Computed values

[r2SCAN] InScAl3N5 in R3m, +2.4% uniaxial strain along [0001]: mean transverse strain = -0.480 %
[PET-OMAD-S (machine-learned potential)] SrCa2AgN in P4/mmm: volume = 24.1 Å³/atom
[PBEsol+DMFT] ScRhZnAu in Pmmm: largest lasting moment of a d shell in the paramagnet = 0.014 μB, largest instantaneous moment of a d shell = 1.129 μB, mass enhancement of the quasiparticles = 1.025
[r2SCAN+SOC] KTlI2 in R3m, uniaxial [11-20] strain of +1.5%: calculated band gap = 2.95 eV
[WC] Ti2PtIrCu2Al2 in P-4m2 (remark: doubtful: it includes the strain energy of another functional's geometry): formation energy = -0.69 eV/atom
[PET-MAD-S 1.6+D3(BJ) (machine-learned potential)] SiCl4 (silicon(IV) chloride) in C2/c, pressurized to 3 GPa: volume = 22.7 Å³/atom
[HSE06] ordered CdS0.2Se0.2Te0.6 in R3m, uniaxial [0001] strain of +1.6% (remark: without LO-TO splitting): highest zone-center phonon frequency = 266 cm-1
[r2SCAN] ordered In0.4Ga0.4Al0.2P in Imm2: volume = 22.4 Å³/atom
[MS-PBEl] CaLa2AgAl3Ge2 in Amm2: volume = 22.8 Å³/atom
[rVV10] ScHBrI in P6_3mc: formation energy = -1.39 eV/atom
[r2SCAN] ordered Zn0.5Cd0.5CN2 in P2/m: volume = 11.9 Å³/atom
[BEEF-vdW] In4NP3 in R3m (remark: doubtful: the average over energy may be far from the value at the Fermi level itself, and can even change the other way): density of states within about 0.2 eV of the Fermi level = 0.059 states/eV per atom
[revTPSS] β-molybdenum monoboride in Cmcm, under biaxial strain of +3.6% in the (100) plane: density of states within about 0.2 eV of the Fermi level = 0.484 states/eV per atom, mean Fermi velocity = 5.605 10⁵ m/s, energy relative to the unstrained cell = 48.49 meV/atom, mean in-plane stress, positive in tension = 20.19 GPa
[HSE06] VRuAgZn in F-43m: lowest optical phonon at the zone centre (negative if imaginary) = 136.2 cm⁻¹
[PBEsol] TiTaWMo in Pm: phonon-limited resistivity at 300 K = 16.4 μΩ cm
[PBEsol] YZrN2 in P4/mmm: elastic constant C13 = 91.78 GPa, elastic constant C33 = 476.7 GPa, elastic constant C44 = 143.7 GPa, Drude plasma energy (mean over directions) = 6.272 eV, Drude plasma energy (in the basal plane) = 6.285 eV, Drude plasma energy (along c) = 6.245 eV
[N12] MgZnSi2P4 in I-4: hole mass (harmonic mean over directions) = 0.346 m_e
[r2SCANh] CaClI in P3m1: calculated smallest direct gap = 5.337 eV
[PET-MAD-S 1.6 (machine-learned potential)] In5Ga2P5As2 in R3m, under biaxial strain of -1.5% in the (0001) plane: volume = 24.4 Å³/atom
[HSE06] Cd2Ni3Si in R-3m: formation energy = -0.24 eV/atom
[CHGNet 0.3.0 (machine-learned potential)] W8Hg in I4/mmm, +3.6% uniaxial strain along [001], other dimensions held: energy relative to the unstrained cell = 21.02 meV/atom, uniaxial stress, positive in tension = 10.86 GPa
[PBEsol] wurtzite zinc monoselenide (remark: without LO-TO splitting): highest zone-center phonon frequency = 214 cm-1; vs lab value: ZnSe (zinc blende, F-43m): highest zone-centre phonon = 205 cm⁻¹ (powder, 300 K, Raman scattering)
[r2SCAN+D3(BJ)] Sc2ZnSiO6 in R3: volume = 10.1 Å³/atom
[MACE-MPA-0 (machine-learned potential)] Pb4SnSe2Te3 in R3m: volume = 32.8 Å³/atom
[PET-OMat-S+D3(BJ) (machine-learned potential)] Na3Ag3Sb2 in R-3m: lowest optical phonon at the zone centre (negative if imaginary) = 15.58 cm⁻¹
[PBEsol] NiPdGaAl in F-43m: lowest optical phonon at the zone centre (negative if imaginary) = 128.4 cm⁻¹, electron-phonon coupling constant λ = 0.570, electrons' mean free path at 300 K = 8.620 nm
[r2SCAN] Zr4AgGa in I422, uniaxial [100] strain of -0.8%: lattice constant c = 5.196 Å, density = 7.239 g/cm³, mean distance to the nearest neighbour = 2.818 Å, shortest distance from Ag to its first shell of neighbours = 2.598 Å, longest distance from Ag to its first shell of neighbours = 2.937 Å, mean transverse strain = 0.297 %
[HSE06] HfNb4 in C2/m: calculated band gap = 0.00 eV
[PET-OMAD-S (machine-learned potential)] B2Al4P5As in P3m1: formation energy = -0.23 eV/atom
[HSE06+D3(BJ)] rock-salt ZnO in Fm-3m: highest zone-centre vibration of the computed cell = 526.8 cm⁻¹
[PBEsol] YGe3 in Cmcm, under biaxial strain of +2.4% in the (010) plane: lowest optical phonon at the zone centre (negative if imaginary) = 46.92 cm⁻¹
[PBEsol] Hf4Al2CN in P-3m1: formation energy = -0.95 eV/atom